Simulation summary

r²SCAN run on D0a NbNi3 finished: lattice parameter along the a axis = 4.215 Å, unit-cell edge length b = 5.065 Å, length of lattice vector c = 4.511 Å, D_calc = 9.276 g/cc, mean nearest-neighbour distance = 2.503 Å, distance from nickel to the closest atom in its first coordination shell = 2.492 Å; vs experiment: a = 4.25, b = 5.11, c = 4.54 Å (diffraction, on the paper's own axes)
r²SCAN+D3(BJ) run on 2H-tungsten(IV) sulfide (P63/mmc), +3% [11-20] uniaxial strain finished: lattice parameter along the a axis = 3.176 Å, length of lattice vector c = 12.34 Å, D_calc = 7.502 g/cc, mean nearest-neighbour distance = 2.396 Å, distance from sulfur to the closest atom in its first coordination shell = 2.396 Å, maximum first-shell bond length around sulfur = 2.422 Å; vs experiment: unstrained WS2 (hexagonal, P63/mmc): density 7.5 g/cm³ (298 K); unstrained WS2 (tungstenite, P63/mmc): a = 3.154, c = 12.362 Å
r²SCAN run on orthorhombic ordered Sn0.375Ge0.625 (Pmm2) finished: lattice parameter along the a axis = 4.237 Å, unit-cell edge length b = 8.515 Å, length of lattice vector c = 6.047 Å, D_calc = 5.474 g/cc, mean nearest-neighbour distance = 2.553 Å
r²SCAN run on rhombohedral CaZrP2 (R-3m) finished: lattice parameter along the a axis = 3.859 Å, length of lattice vector c = 19.82 Å, D_calc = 3.766 g/cc, mean nearest-neighbour distance = 2.727 Å
HSE06+D3 run on orthorhombic H5NCl2 (Imm2), at a pressure of 2 GPa finished: lattice parameter along the a axis = 5.330 Å, unit-cell edge length b = 5.661 Å, length of lattice vector c = 6.647 Å, D_calc = 1.490 g/cc, mean nearest-neighbour distance = 1.214 Å, distance from hydrogen to the closest atom in its first coordination shell = 1.027 Å
r²SCAN run on orthorhombic K2CuBr (Cmcm) finished: lattice parameter along the a axis = 4.807 Å, unit-cell edge length b = 26.37 Å, length of lattice vector c = 4.427 Å, D_calc = 2.623 g/cc, mean nearest-neighbour distance = 3.038 Å
r²SCAN run on tetragonal In4PAsSb2 (I-4) finished: lattice parameter along the a axis = 6.285 Å, length of lattice vector c = 12.51 Å, D_calc = 5.436 g/cc, mean nearest-neighbour distance = 2.652 Å
HSE run on triclinic CdZnSi2SbP3 (P1) finished: lattice parameter along the a axis = 5.669 Å, unit-cell edge length b = 5.753 Å, length of lattice vector c = 6.685 Å, D_calc = 4.217 g/cc, mean nearest-neighbour distance = 2.348 Å, distance from silicon to the closest atom in its first coordination shell = 2.263 Å
r²SCAN run on rhombohedral CdGaAsS (R3m), biaxial ε∥ = +1%, (0001) plane finished: lattice parameter along the a axis = 4.091 Å, length of lattice vector c = 20.11 Å, D_calc = 4.941 g/cc, mean nearest-neighbour distance = 2.427 Å, distance from arsenic to the closest atom in its first coordination shell = 2.478 Å, maximum first-shell bond length around arsenic = 2.614 Å
r²SCAN run on triclinic CsTlCu2Br3Cl (P1) finished: lattice parameter along the a axis = 6.750 Å, unit-cell edge length b = 7.046 Å, length of lattice vector c = 7.179 Å, D_calc = 4.500 g/cc, mean nearest-neighbour distance = 2.475 Å, distance from chlorine to the closest atom in its first coordination shell = 2.124 Å
r²SCAN run on orthorhombic Mg3V2O8 (magnesium orthovanadate) (Cmce), +1.2% [001] uniaxial strain finished: lattice parameter along the a axis = 6.014 Å, unit-cell edge length b = 11.40 Å, length of lattice vector c = 8.383 Å, D_calc = 3.498 g/cc, mean nearest-neighbour distance = 1.791 Å, distance from magnesium to the closest atom in its first coordination shell = 2.018 Å; vs experiment: Mg3V2O8 (Cmce): a = 6.062, b = 11.44, c = 8.315 Å (powder, 298 K, X-ray diffraction, on the paper's own axes); unstrained Mg3V2O8 (orthorhombic, Cmce): density 3.473 g/cm³ (calculated crystallographic density)
r²SCAN run on rhombohedral MgS (magnesium monosulfide) (R3m) finished: lattice parameter along the a axis = 4.019 Å, length of lattice vector c = 29.19 Å, D_calc = 2.063 g/cc, mean nearest-neighbour distance = 2.450 Å, avg. distance from S to its 4 NNs = 2.452 Å; vs experiment: MgS (Fm-3m): density 2.68 g/cm³ (pycnometry)
r²SCAN run on SiGe (Fmmm), at 1 GPa finished: lattice parameter along the a axis = 3.902 Å, unit-cell edge length b = 9.451 Å, length of lattice vector c = 9.668 Å, D_calc = 3.753 g/cc, mean nearest-neighbour distance = 2.380 Å, distance from germanium to the closest atom in its first coordination shell = 2.416 Å
r²SCAN run on monoclinic Ag2VPO6 (C2/m) finished: lattice parameter along the a axis = 12.33 Å, unit-cell edge length b = 6.251 Å, length of lattice vector c = 6.333 Å, D_calc = 5.356 g/cc, mean nearest-neighbour distance = 1.711 Å, β (conventional cell) = 90.41 deg; vs experiment: a = 12.431, b = 6.298, c = 6.3 Å (single crystal, single-crystal X-ray diffraction, on the paper's own axes)
r²SCAN run on rhombohedral PtNi3O6 (R3), biaxial ε∥ = +2%, (0001) plane finished: lattice parameter along the a axis = 5.091 Å, length of lattice vector c = 13.20 Å, D_calc = 7.853 g/cc, mean nearest-neighbour distance = 1.941 Å, distance from oxygen to the closest atom in its first coordination shell = 1.918 Å, maximum first-shell bond length around oxygen = 2.174 Å
GGA-PBEsol run on monoclinic Ag3SnF7 (Cm), at a pressure of 4 GPa (remark: doubtful) finished: lattice parameter along the a axis = 7.682 Å, distance from silver to the closest atom in its first coordination shell = 2.308 Å